According to r2SCAN shifted to the HSE06 gap, GdCu2O4 in No. 15 has a refractive index at long wavelengths of 2.62, an electronic permittivity of 6.89, a refractive index at 589 nm of 3.73, a birefringence at long wavelengths of 0.622, a birefringence at 589 nm of 1.059 and an onset of direct absorption at 1 per μm of 1.88 eV.

According to r²SCAN, V in No. 70 has a volume of 13.4 Å³/atom. Experiment gives V (Im-3m) a volume of 13.83 Å³/atom (298 K, diffraction).

At the r2SCAN+U level, NiRhBO5 in No. 2 shows an elastic constant (C11) of 333 GPa, an elastic constant (C12) of 129 GPa, an elastic constant (C13) of 92.1 GPa, an elastic constant (C22) of 308 GPa, an elastic constant (C23) of 121 GPa and an elastic constant (C33) of 279 GPa.

At the r²SCAN level, GdTmAg2O4 in No. 164 shows an electron mass (in the ab plane) of 0.87 m_e and an electron mass (along c) of 0.39 m_e.